Crystal, Symmetry, System, experiment, Theory, Remark, Result
VMnB₄, #47, -1.2% biaxial strain in the (100) plane, -, DFT (PBE), -, density of electronic states g(E) within roughly 0.2 eV on either side of the Fermi level 0.397 states/eV per atom; spin polarisation near the Fermi level 5.59 %; max. atomic spin moment ms 1.609 Bohr magnetons; E_strain 4.551 meV per atom; average in-plane stress (tensile positive) -7.720 GPa
Fe₂Co₂Ni, #12, -, -, DFT (PBE), -, shortest Ni–neighbor distance in the first coordination shell 2.484 Å; distance from Ni to its farthest first-shell neighbor 2.511 Å
ordered CGe₂.₅Si₂.₅, #156, -, -, GFN1-xTB (tight binding), -, stiffness matrix element C44 22.49 GPa; ν_VRH 0.391; polycrystalline longitudinal elastic wave velocity vl 5.611 km/s; transverse sound velocity vt of the polycrystalline aggregate 2.371 km/s; Debye temperature from elastic constants 297.4 K
InGa₄AlP₆, #146, -, -, GFN1-xTB (tight binding), without LO-TO splitting, highest-frequency Γ mode without LO–TO splitting 394 1/cm
ordered In₀.₅Ga₀.₅P, #8, +1.5% uniaxial strain along [100], -, PET-OMat-S (machine-learned potential), -, E_strain 1.733 meV per atom; uniaxial stress (tension positive) 1.533 GPa
HfZr₂TiO₈, #6, +2.4% uniaxial strain along [100], -, DFT (PBEsol), -, calculated band-gap energy 3.28 eV
YSeH, #187, -, -, PET-OMAD-S+D3(BJ) (machine-learned potential), -, lowest ω_opt(Γ) (< 0 if imaginary) 207.7 1/cm
ordered WS₁.₅Se₀.₅, -, "two-dimensional (2D) nanosheet, +1% uniaxial strain along a shortest lattice vector", -, DFT (r2SCAN), -, calculated band-gap energy 1.93 eV
ordered PbGe₀.₂₅Sn₀.₇₅, #3, -1% uniaxial strain along [001], -, DFT-LDA, -, calculated band-gap energy 0.00 eV
In2GaAlAs4, P-42m, on the lattice of In2GaAlSb4, -, MACE-MPA-0 (machine-learned potential), -, G_VRH 21.72 GPa; VRH-averaged elastic modulus E 47.53 GPa; stiffness matrix element C11 41.82 GPa; stiffness matrix element C12 8.38 GPa; stiffness matrix element C13 8.55 GPa; stiffness matrix element C33 41.13 GPa
In2PAs, Ima2, -, -, PBE+rVV10L, doubtful: it includes the strain energy of another functional's geometry, ΔE relative to the R3m configuration -0.675 meV per atom
TaMoAs₂Cl₂, #8, -, -, vdW-DF-cx, -, density of electronic states g(E) within roughly 0.2 eV on either side of the Fermi level 0.486 states/eV per atom
ordered Ge₀.₅Si₀.₅O₂, #82, -, -, PBE0@PBE, -, calculated band-gap energy 7.31 eV
Co₃Cu₂, #71, -1.6% uniaxial strain along [100], -, MEAM (force field), -, E_strain 1.736 meV per atom; uniaxial stress (tension positive) -3.087 GPa
NbAs, #109, on the lattice of NbP, "NbAs (tetragonal, I41md): bulk modulus = 180 GPa (high-pressure XRD)", AM05, -, bulk elastic modulus 275 GPa
FePdNi₂, #123, -, -, PET-OMat-S (machine-learned potential), -, bulk elastic modulus 168 GPa